Computed values

the Rb2SiF6 (110) surface (No. 225) (12.2 Å thick film) was studied in HSE06@PBE, where its ionization potential equals 9.9 eV.
Within PBEsol, the (11-20) surface of Cd4ZnTe5 (R3m) (4.5 Å film) is found to have an ionization potential of 5.4 eV.
the Ca3CdO4 (110) surface (No. 123) (9.5 Å thick film) was studied in PBE, where its ionization potential equals 3.8 eV.
Within HSE06@PBE, the HfZrO4 (100) surface (No. 59) (3.6 Å thick film) is found to have an ionization potential of 7.3 eV.
Within HSE06@PBE, an atomically thin sheet of rhombohedral Bi2Se3 (2 layers thick) is found to have an ionization potential of 5.9 eV.
Within PBE, Ti at the Bi position (Ti(Bi)) (site 2 of 2) in a sheet of GeBi2Te4 (1 out of 8) (remark: doubtful) is found to have an ionization potential of 4.3 eV.
the Li2BiNbO6 (11-20) surface (No. 148) (7.7 Å thick film) was studied in LDA, where its ionization potential equals 7.3 eV.
Within HSE06, an atomically thin sheet of ZrS2 (-0.75% in-plane biaxial strain) is found to have an ionization potential of 6.9 eV.
Within HSE06@PBE, the tetragonal gamma-LiAlO2 (001) surface (4.7 Å thick film) is found to have an ionization potential of 7.4 eV.
the rocksalt AgCl (001) surface (8.2 Å thick film) was studied in TPSS, where its ionization potential equals 5.4 eV. In experiments on AgCl (Fm-3m), the ionisation energy is 6 eV (photoemission threshold).
The (010) surface of In2AlP2Sb (Imm2) (8.5 Å film) was studied in PBE, where its ionization potential equals 4.6 eV.
Within LDA, a sheet of WMoSe3Te (P2/m) (2 layers) is found to have an ionization potential of 5.5 eV.
Within HSE06, a sheet of Ga2SeS (remark: doubtful) is found to have an ionization potential of 6.3 eV.
Within HSE06@PBE, an atomically thin sheet of t-BaSnF4 (1 ML) is found to have an ionization potential of 6.4 eV.
Within PBE, the GaAlAsSb (11-20) surface (No. 160) (4.1 Å thick film) is found to have an ionization potential of 5.2 eV.
Within PBE+D3(BJ), an atomically thin sheet of Sn3Se5S (No. 146) (1 ML) (remark: doubtful) is found to have an ionization potential of 6.1 eV.
Within LDA, an atomically thin sheet of Ge2SSe is found to have an ionization potential of 4.6 eV.
the hexagonal CdS (11-20) surface (4.2 Å thick film) was studied in PBE0@PBE, where its ionization potential equals 7.2 eV. When CdS (P63mc) is measured, the ionisation energy is 7.21 eV.
A sheet of HfSSe (Cm) (2 layers) was studied in PBE (remark: doubtful), where its ionization potential equals 5.9 eV.
Within PBE0@PBE, the (100) surface of monoclinic ZrO2 (P21/c) (5.1 Å film) is found to have an ionization potential of 8.9 eV.
the wurtzite AlN (10-10) surface (No. 186) (5.4 Å thick film) was studied in PBE, where its ionization potential equals 5.7 eV. In the lab, AlN (P63mc) shows an ionisation energy of 9.5 eV (air-exposed epitaxial film, unchanged after sputter and anneal, synchrotron ARUPS).
Within RPBE, the YSc2InN4 (100) surface (No. 139) (11.6 Å thick film) is found to have an ionization potential of 3.3 eV.
The (11-20) surface of TiSiC2 (P63mc) (8.0 Å film) was studied in RPBE, where its ionization potential equals 3.9 eV.
An atomically thin sheet of GaS was studied in LDA, where its ionization potential equals 6.3 eV.
the Al2NP (11-20) surface (No. 160) (5.2 Å thick film) was studied in PBEsol, where its ionization potential equals 5.2 eV.
Within PBEsol, the (100) surface of Cs3BrI2 (Cmmm) (12.6 Å film) is found to have an ionization potential of 4.8 eV.
Within HSE06@PBE, an atomically thin sheet of beta-GaSe (No. 194) (1 ML) is found to have an ionization potential of 6.3 eV. As measured, GaSe (P-6m2) has an ionisation energy of 5.4 eV (ultraviolet photoemission in ultrahigh vacuum).
Within PBE+D3(BJ), a (10-10)-oriented slab of ZnSe (thickness of about 10 Å, with substitution of the outermost Se by O) is found to have an ionization potential of 5.5 eV.
the InAlN2 (110) surface (No. 122) (4.9 Å thick film) was studied in LDA, where its ionization potential equals 5.3 eV.
A sheet of SnBiSbS4 was studied in PBEsol (remark: doubtful), where its ionization potential equals 5.8 eV.
Within PBEsol, the (0001) surface plane of hexagonal diamond (C) (H-terminated 10.4 Å slab) is found to have an ionization potential of 3.2 eV.
Within vdW-DF, the Ge3Si (100) surface (No. 12) (H-terminated 6.5 Å slab) is found to have an ionization potential of 4.8 eV.